{"formula": "ErAuO", "sg": "R-3m", "xc": "DFT-PBE", "heat of formation [eV atom⁻¹]": -2.22}
{"formula": "BeCs₄As₂", "sg": "R-3m", "xc": "DFT-PBE", "magnetic moment per atom [μB/atom]": 0.00}
{"formula": "MgAu4Sn5", "sg": "P3m1", "case": "(0001) surface", "xc": "learned potential, on a structure that it relaxed and DFT didn't", "O adsorption energy from a machine-learned potential (structure relaxed with the same potential) [eV]": 0.64}
{"formula": "Eu₂Li₂H₅F", "sg": "P4/mmm", "xc": "DFT-r2SCAN", "magnetic moment per atom [μB/atom]": 1.40}
{"formula": "TiSe₂ (titanium(IV) selenide)", "sg": "P-3m1", "xc": "DFT-PBE", "mean atomic volume [Å^3/atom]": 24.4, "measured": "volume = 21.60 Å³/atom (diffraction)"}
{"formula": "TcZnCu₂O₆", "sg": "P1", "xc": "r2SCAN+rVV10", "density [g/cc]": 6.21, "energy above the lowest-energy combination of other phases [meV per atom]": 62, "cohesive energy (E_coh) [eV atom⁻¹]": 4.58, "electronic DOS g(EF) [per eV per atom]": 0.09}
{"formula": "VMn₂O₄", "sg": "Imma", "xc": "DFT-r2SCAN", "magnetic moment per atom [μB/atom]": 0.00}
{"formula": "CaSO₄ (anhydrous calcium sulfate)", "sg": "I4₁/amd", "xc": "DFT-HSE06", "calculated Eg^dir [eV]": 7.99, "density [g/cc]": 3.00, "energy above the lowest-energy combination of other phases [meV per atom]": 22, "measured": "CaSO4 (anhydrite, Cmcm): density = 3 g/cm³ (from specific gravity)"}
{"formula": "Mn₄RbAsS₃", "sg": "Amm2", "xc": "r2SCAN+rVV10", "density [g/cc]": 3.46, "energy above the lowest-energy combination of other phases [meV per atom]": 48, "cohesive energy (E_coh) [eV atom⁻¹]": 3.97}
{"formula": "PdCs₂I₂Cl₄", "sg": "I4/mmm", "xc": "HSEsol", "heat of formation [eV atom⁻¹]": -1.24}
{"formula": "IrRuEuAs₂", "sg": "P4/nmm", "xc": "DFT-r2SCAN", "magnetic moment per atom [μB/atom]": 0.00}
{"formula": "Fe₂Mg₂O₅", "sg": "P2₁/c", "xc": "r2SCAN+U", "mean atomic volume [Å^3/atom]": 9.8}
{"formula": "GaPt₂Na", "sg": "P6₃/mmc", "case": "without spin polarization", "xc": "DFT-r2SCAN", "mean atomic volume [Å^3/atom]": 17.4}
{"formula": "SnRhTa", "sg": "P6₃/mmc", "xc": "r2SCAN+rVV10", "mean atomic volume [Å^3/atom]": 17.0}
{"formula": "2H-TaS2", "sg": "P63/mmc", "case": "no spin", "xc": "r2SCAN+rVV10", "mean atomic volume [Å^3/atom]": 19.4, "measured": "TaS2 (P63/mmc): volume = 19.18 Å³/atom (diffraction)"}
{"formula": "Au₃AgY₂Lu₂", "sg": "I-4m2", "xc": "DFT-r2SCAN", "calculated bandgap energy [eV]": 0.00}
{"formula": "In₂IrMg", "sg": "Cmcm", "xc": "DFT-r2SCAN", "magnetic moment per atom [μB/atom]": 0.00}
{"formula": "NaRbSiO₃", "sg": "C2/m", "xc": "DFT-r2SCAN", "density [g/cc]": 3.06, "energy above the lowest-energy combination of other phases [meV per atom]": 72, "cohesive energy (E_coh) [eV atom⁻¹]": 4.96}
{"formula": "Pt₂Eu", "sg": "P6₃/mmc", "xc": "DFT-r2SCAN", "modulus of elasticity in shear [GPa]": 54, "modulus of elasticity [GPa]": 144}
{"formula": "Al₄NiY", "sg": "Cmcm", "xc": "DFT-r2SCAN", "modulus of elasticity in shear [GPa]": 67, "modulus of elasticity [GPa]": 164}
{"formula": "Pt₂KTe₃", "sg": "R-3m", "xc": "DFT-r2SCAN", "heat of formation [eV atom⁻¹]": -0.69}
{"formula": "Te2SO7", "sg": "Pmn21", "xc": "r2SCAN+D4", "mean atomic volume [Å^3/atom]": 14.4, "measured": "volume = 14.33 Å³/atom (diffraction)"}
{"formula": "ThClF₃", "sg": "C2/m", "xc": "DD-r2SCANH with spin-orbit coupling", "DD-r2SCANH minimum direct gap minus fundamental gap [eV]": 0.03}
{"formula": "CuPtTi₂", "sg": "I4/mmm", "xc": "DFT-r2SCAN", "mean atomic volume [Å^3/atom]": 14.8}